Computed values

Task: estimate the DFT (r2SCAN) result for AlCuSe2 (P42/m, tetragonal).
Answer: static permittivity 6
As measured, AlCuSe2 (I-42d) has a static permittivity of 8.28 (in the basal plane, polarised infrared reflectivity).

Task: estimate the DFT (r2SCAN) result for PbB2SnO6 (R-3, rhombohedral).
Answer: static permittivity 14

Task: estimate the r2SCAN+D3(BJ) result for NbRb2SeCl5 (I4mm, tetragonal) (pressurized to 4 GPa).
Answer: static permittivity 7

Q: What does DFT-PBEsol give for Ge3Se4O2 (P1, triclinic) (-1.2% biaxial strain parallel to (010))?
A: The static permittivity is 14.

Task: estimate the DFT-PBEsol result for beta-Ga2O3 (-1.5% biaxial strain parallel to (010)).
Answer: static permittivity 12
Measurements on unstrained Ga2O3 (β, monoclinic, C2/m) find a static permittivity of 10.

Q: What does DFT-PBEsol give for GaAl4N5 (R3m)?
A: The static permittivity is 9.

Q: What does DFT-PBEsol give for KTlS5 (Cm) (on the lattice of RbTlS5)?
A: The static permittivity is 11.

Q: What does DFT-PBEsol give for Na2Ba2BiSb (P-4m2) (remark: doubtful)?
A: The static permittivity is 11.

Task: estimate the DFT (r2SCAN) result for BiYNa2Te4 (P2/m, monoclinic) (+1% biaxial strain parallel to (100)).
Answer: static permittivity 26

Task: estimate the DFT-PBEsol result for Sc2YLi3S3Te3 (P31m, trigonal).
Answer: static permittivity 15

Task: estimate the DFT-PBEsol result for SnCdF6 (Fm-3m, cubic).
Answer: static permittivity 5

Task: estimate the DFT (r2SCAN) result for Al2Na2OSe3 (C2, monoclinic).
Answer: static permittivity 10

Task: estimate the DFT-PBEsol result for Na2SrSbF (P4/mmm) (remark: doubtful).
Answer: static permittivity 25

Q: What does DFT-PBEsol give for monoclinic NbLaO4 (+1% biaxial strain parallel to (010))?
A: The static permittivity is 25.
Experiment gives unstrained NbLaO4 (C2/c) a static permittivity of 20 (ceramic, at microwave frequency).

Q: What does DFT-PBEsol give for MgLi2GeTe4 (I-4, tetragonal) (+2% biaxial strain parallel to (001))?
A: The static permittivity is 10.

Task: estimate the DFT-PBEsol result for Ga2TeSSe (Cc, monoclinic).
Answer: static permittivity 10

Q: What does DFT (r2SCAN) give for BaSiTeO6 (P-6c2, hexagonal)?
A: The static permittivity is 9.

Task: estimate the r2SCAN+D3(BJ) result for VLiNaKSe4 (I-4, tetragonal) (remark: doubtful).
Answer: static permittivity 10

Q: What does DFT-PBEsol give for W4Zn3CdO16 (P2, monoclinic)?
A: The static permittivity is 19.

Q: What does DFT (r2SCAN) give for CaBa3Te4 (Cmmm, orthorhombic) (-1% biaxial strain parallel to (001))?
A: The static permittivity is 12.

Task: estimate the DFT-PBEsol result for Zn4GeSe5 (I4, tetragonal) (remark: doubtful).
Answer: static permittivity 44

Q: What does DFT-PBEsol give for macedonite (TiPbO3) (remark: doubtful: two programs disagree under PBEsol)?
A: The static permittivity is 62.
In the lab, it shows a static permittivity of 190 (ceramic, bulk).

Q: What does DFT-PBEsol give for AlCuS2 (P63/mmc, hexagonal)?
A: The static permittivity is 10.
Measurements on AlCuS2 (I-42d) find a static permittivity of 7.78 (average over crystal directions).

Q: What does DFT (r2SCAN) give for Mg3Cs2SiAs4 (C222, orthorhombic)?
A: The static permittivity is 12.